First-principles data

DFT (LDA) gives Li2SnSe3 (Imm2) an atomic volume of 24.1 Å3/atom. When Li2SnSe3 (Cc) is measured, the volume is 25.08 Å³/atom (173 K, diffraction).